Q: What does rev-vdW-DF2 give for Ca3WO6 (space group P21/c)?
A: The theoretical least direct gap is 3.38 eV.

Q: What does revPBE give for C15 NdPt2?
A: The formation energy is -1.03 eV per atom.
In the lab, NdPt2 (Fd-3m) shows a formation enthalpy of -293.8 kJ/mol, or -1.015 eV/atom (powder, direct synthesis calorimetry).

Task: estimate the G0W0@HSE06 result for β-CdO3Te (space group Pnma) (structure from r2SCAN relaxation).
Answer: theoretical band gap 4.72 eV
In experiments on CdO3Te (phase not stated), the band gap is 3.9 eV (direct).

Task: estimate the optB86b-vdW result for alpha-MnMoO4.
Answer: spin moment of Mn 3.91 μB